DFT results

Task: estimate the HSE06@PBE result for K$_{2}$GeF$_{6}$ (#164) (-0.75% [0001] uniaxial strain).
Answer: computed band gap 8.5 eV

Task: estimate the LDA result for VCo$_{2}$Si$_{6}$ (#164).
Answer: density of states within about 0.2 eV of the Fermi level 0.392 states/eV per atom

Task: estimate the PET-OMat-S (machine-learned potential) result for PbSi$_{5}$C$_{6}$ (#157).
Answer: shear modulus (Hill average) 153.1 GPa, Young's modulus (Hill average) 359.1 GPa, elastic constant C11 403.3 GPa, elastic constant C12 97.47 GPa, elastic constant C13 44.66 GPa and elastic constant C33 467.0 GPa

Q: What does MACE-MPA-0 (machine-learned potential) give for Ga (#64)?
A: The volume is 20 Å³ per atom.
Experiment gives it a volume of 19.59 Å³/atom (diffraction).

Task: estimate the PBEsol result for PbMg$_{4}$S$_{5}$ (#139).
Answer: hole mass (harmonic mean over directions) 0.102 m_e

Task: estimate the PBEsol result for CdZnSSe (Pmm2) (at 0.5 GPa) (remark: doubtful).
Answer: static permittivity 10

Q: What does PBE+D3(BJ) give for ordered In$_{0.75}$Ga$_{0.25}$Te$_{0.25}$Se$_{0.75}$ (#156) (pressure: 0.5 GPa)?
A: The change in volume is -1.821 %.

Q: What does PBE give for HfTa$_{2}$NbN$_{4}$ (#65) (pressure: 1.5 GPa)?
A: The volume is 11 Å³ per atom.

Q: What does LDA give for sulvanite Cu$_{3}$NbS$_{4}$ (same cell size and shape as Cu$_{3}$VS$_{4}$)?
A: The computed band gap is 1.6 eV.

Q: What does LDA give for Ru$_{2}$Rh (#15)?
A: The volume is 13 Å³ per atom.

Task: estimate the HSE06@PBE result for Ga$_{4}$Al$_{2}$P$_{5}$As (#8) (ε$_{biax}$ = +2% in the (001) plane).
Answer: computed smallest direct gap 1.954 eV

Task: estimate the r2SCAN result for zinc-blende Si$_{0.5}$Ge$_{0.5}$ (#216).
Answer: energy of formation 0.0 eV per atom

Q: What does PBEsol give for ZrAlFe$_{4}$ (#51) (without spin polarization)?
A: The lattice constant a is 4.730 Å, the lattice constant b is 4.677 Å, the lattice constant c is 6.702 Å, the density is 7.651 g/cm³ and the mean distance to the nearest neighbour is 2.404 Å.

Task: estimate the LDA result for PbGeBr$_{6}$ (#149) (same cell size and shape as PbSnBr$_{6}$).
Answer: computed smallest direct gap 1.159 eV

Q: What does PBEsol give for a sheet of CoPd5Br2?
A: The work function is 5.0 eV.

Q: What does PET-MAD-S 1.6 (machine-learned potential) give for Zn$_{2}$AsI (#187)?
A: The volume is 23 Å³ per atom.

Q: What does Stillinger-Weber (force field) give for Cd$_{6}$HgTe$_{7}$ (#160) (-3% [0001] uniaxial strain)?
A: The energy relative to the unstrained cell is 5.529 meV/atom and the uniaxial stress, positive in tension is -1.716 GPa.

Task: estimate the SevenNet-0 (machine-learned potential) result for ordered W$_{0.5}$Mo$_{0.5}$C (#25) (+1.6% [010] uniaxial strain).
Answer: energy relative to the unstrained cell 2.585 meV/atom and uniaxial stress, positive in tension 4.861 GPa

Task: estimate the PBEsol result for LiBGeO$_{4}$ (#82) ((001)-plane biaxial strain: +2.4%, cell clamped out of plane).
Answer: mean distance to the nearest neighbour 1.605 Å, shortest distance from O to its first shell of neighbours 1.482 Å and longest distance from O to its first shell of neighbours 1.482 Å

Q: What does r2SCAN give for Pb$_{3}$HfSn$_{2}$S$_{9}$ (#65) (remark: doubtful)?
A: The density of states within about 0.4 eV of the Fermi level is 0.217 states/eV per atom.

Q: What does PBE+D3(BJ) give for HfSSe (#156) (remark: without LO-TO splitting)?
A: The top optical phonon is 304 cm⁻¹.

Q: What does PBE give for HfNbN2 (P-6m2) (+1% biaxial strain in the (0001) plane)?
A: The lattice constant a is 3.084 Å, the lattice constant c is 5.532 Å, the density is 10.91 g/cm³, the mean distance to the nearest neighbour is 2.243 Å, the shortest distance from Hf to its first shell of neighbours is 2.277 Å and the longest distance from Hf to its first shell of neighbours is 2.277 Å.

Task: estimate the PBE+D3(BJ) result for ordered In$_{0.5}$Ga$_{0.5}$Se$_{0.5}$Te$_{0.5}$ (#160) (ε$_{biax}$ = +3% in the (0001) plane).
Answer: strain normal to the (0001) plane -2.203 %

Task: estimate the HSE06 result for ordered AlP$_{0.25}$As$_{0.5}$Sb$_{0.25}$ (#25) (same cell size and shape as Ga$_{4}$PAs$_{2}$Sb).
Answer: computed smallest direct gap 1.390 eV